First-principles data

1. trigonal Cd8S7Se (P3m1, trigonal), neutral selenium-on-sulfur antisite defect (SeS) (site 1 of 7), periodic cell with 48 atoms: PBEsol+D3(BJ) calculated max. energy gap near EF 0.844 eV, calculated occupied-unoccupied gap 0.844 eV
2. trigonal MgZn2SeTe2 (P3m1, trigonal), arsenic atom occupying a tellurium lattice site (AsTe) (next to 3 Mg and 1 Zn), 1-in-18 replacement: MACE-MPA-0+D3(BJ) (machine-learned potential) ΔE_sub 1.03 eV
3. BaTeSe2 (P4mm), Bi substituting for Se, 12.5% Bi: DFT-HSE06 (remark: doubtful: this method may have relaxed the cell to another structure than the given one) N(E) within ~0.4 eV of EF 0.173 states/eV per atom
4. hexagonal V3Se4 (vanadium selenide) (P6_3/m, hexagonal): DFT-PBEsol ΔEf -0.80 eV per atom
5. Ba2ZnNAs (P21/m): AM05 (remark: doubtful: it includes the strain energy of another functional's geometry) ΔEf -0.73 eV per atom
6. tetragonal InO (indium oxide) (I4/mmm, tetragonal): DFT-r2SCAN single-crystal elastic constant C44 23.60 GPa, isotropic Poisson ratio (VRH) 0.373
7. K2NaGaAs2 (potassium sodium gallium arsenide), (010) thin film, ca. 7 Å thick: DFT-PBEsol calculated VBM–CBM gap 0.83 eV
8. CdGeN2 (Pna21): HSEsol+SOC calculated smallest direct gap 2.243 eV
9. rhombohedral Ca-Ga-Al compound Ca4Ga2Al(10-11) surface (R-3m, rhombohedral), 8.7 Å slab: DFT-PBEsol WF 2.87 eV
10. orthorhombic CdZn2Te3 (cadmium zinc telluride) (Cmc2_1, orthorhombic): HSEsol calculated VBM–CBM gap 1.83 eV
11. scheelite-type LuVO4 (I4_1/a, tetragonal), gold atom occupying a vanadium lattice site (Au_{V}), 12.5% Au-doped: DD-r²SCANH (remark: doubtful: the cell's symmetry or starting geometry may have kept it from a lower structure) calculated max. energy gap near EF 2.081 eV, calculated occupied-unoccupied gap 2.081 eV, M_tot per cell 2 μB, maximum atom-resolved spin moment 0.452 μB; vs experiment: undoped LuVO4 (I41/amd): band gap 3.87 eV (luminescence excitation spectra)
12. ZnSnO3 (R-3c): DFT-HSE06 photon energy at which the absorption coefficient reaches 10 μm⁻¹ 4.738 eV, reflectance at 589 nm 9.975 %, optical constant n at 589 nm 1.923, k at 589 nm 0.000, optical constant n at 193 nm 2.110, k at 193 nm 0.292
13. Ba2NiP (R3m), La substituting for Ba (site 2 of 2), 1 in 14: PET-MAD-S 1.6 (machine-learned potential) ΔE_sub -0.22 eV
14. tetragonal Ta-W-Mo compound Ta4WMo5(110) surface (P4/mmm, tetragonal), 6.8 Å slab: DFT-HSE06 WF 4.76 eV
15. Pt2CuAl (P4/mmm), Cd substituting for Al, 1 in 8: BEEF-vdW N(E) within ~0.4 eV of EF 0.246 states/eV per atom
16. Ti2C (I41/amd), Mg substituting for Ti, 1 in 16: PET-MAD-S 1.6 (machine-learned potential) ΔE_sub 1.80 eV